Compound & Symmetry & Case & Theory & Remark & Volume [Å³ per atom] & lab value \\
\hline
tetragonal CoNbSe$_2$ & P$\bar{4}$m2, #115 & (001) biaxial strain, ε = +1.2% & rVV10 & - & 21.9 & - \\
Hf3ScP4 & P3m1 & - & BEEF-vdW & - & 18.2 & - \\
Y3GaSe2 & C2/m & - & GGA-PBEsol & doubtful: it relaxed to a cell whose proportions differ from the given one's by over 8% & 23.6 & - \\
Si4Ge3Sn & Amm2 & at 1 GPa & GFN1-xTB (tight binding) & - & 23.6 & - \\
rhombohedral AlGa$_4$NP$_4$ & R3m, #160 & (0001) biaxial strain, ε = -1.5% & GFN1-xTB (tight binding) & - & 20.0 & - \\
cubic Ni$_4$RhTa & F$\bar{4}$3m, #216 & (111) biaxial strain, ε = -1% & GGA-PBEsol & - & 11.7 & - \\
MgTiF6 & P-31c & -1.5% uniaxial strain along [0001] & GGA-PBEsol & - & 12.4 & - \\
hexagonal niobium monosulfide & P$\bar{6}$m2, #187 & (10$\bar{1}$0) biaxial strain, ε = +1% & HSEsol & - & 15.1 & unstrained NbS (P-6m2): volume = 15.55 Å³/atom (diffraction) \\
tetragonal CoGeV & P4$_2$/mmc, #131 & - & r²SCAN & - & 14.0 & - \\
tetragonal O$_2$PbZn & P4mm, #99 & - & r2SCAN+rVV10 & - & 17.2 & - \\
rhombohedral Al$_2$Cd$_3$S$_5$Se & R3, #146 & - & SevenNet-l3i5 (machine-learned potential) & - & 25.6 & - \\
monoclinic Al$_2$C$_2$Ta & C2/c, #15 & - & r²SCAN & - & 11.7 & - \\
orthorhombic BrFPb & Cmcm, #63 & - & r2SCAN+rVV10 & - & 26.5 & BrFPb (P4/nmm): volume = 22.10 Å³/atom (diffraction) \\
U₂RuGa₈ & P4/mmm & - & HSE & not the ground state; doubtful & 18.9 & volume = 18.53 Å³/atom (diffraction) \\
tetragonal AsBiGa$_2$ & I$\bar{4}$2d, #122 & - & SOGGA11-X & doubtful: the cell isn't fully relaxed & 26.9 & - \\
trigonal IrLiMnO$_6$ & P312, #149 & - & PET-OMat-S (machine-learned potential) & - & 11.2 & - \\
hexagonal BiIrSbZr$_6$ & P$\bar{6}$2m, #189 & - & r²SCAN & - & 22.3 & - \\
triclinic GeO$_{12}$Si$_3$Zn$_4$ & P$\bar{1}$, #2 & at p = 2.5 GPa & rigid-ion Morse (force field) & - & 8.7 & - \\
Hg3Zn2S5 & R3m & -1% biaxial strain in the (11-20) plane & optPBE-vdW & - & 24.2 & - \\
tetragonal Cu$_2$HfMnS$_4$ & I$\bar{4}$2m, #121 & (010) biaxial strain, ε = +2% & r²SCAN & - & 20.6 & - \\
cubic CdIr$_2$Sc & Fm$\bar{3}$m, #225 & - & GGA-PBEsol & - & 16.1 & - \\
NaCl-type yttrium antimonide & - & - & DFT-LDA & - & 27.8 & volume = 29.28 Å³/atom (diffraction) \\
orthorhombic CoPdSi$_2$Zr & F222, #22 & - & HSE & - & 14.4 & - \\
tetragonal Co$_{15}$FeNi$_4$ & P4/mmm, #123 & at p = 7.5 GPa & PET-OMat-S (machine-learned potential) & - & 10.1 & - \\
rhombohedral CoNi$_3$Si$_5$V$_3$ & R3m, #160 & - & GGA-PBEsol & - & 13.2 & - \\
Ra2SH2 & I4/mmm & - & r²SCAN & - & 25.2 & - \\
monoclinic CrInO$_2$ & C2/m, #12 & (010) biaxial strain, ε = -0.75% & r²SCAN & - & 12.5 & - \\
orthorhombic LaO$_4$Sc$_2$ & Cmcm, #63 & - & GGA-PBEsol & - & 12.4 & - \\
orthorhombic CoMoNi$_2$Si$_5$ & Imm2, #44 & - & GGA-PBEsol & - & 13.3 & - \\
orthorhombic nickel monoaluminide & Pmmn, #59 & - & r²SCAN & - & 11.9 & NiAl (Pm-3m): volume = 11.96 Å³/atom (diffraction) \\
alpha-magnesium sesquicarbide & - & (001) biaxial strain, ε = +2% & rSCAN & - & 12.7 & - \\
orthorhombic BiCu$_2$LaO$_2$Te$_2$ & Cmm2, #35 & P4mm site ordering & SevenNet-0 (machine-learned potential) & - & 20.5 & - \\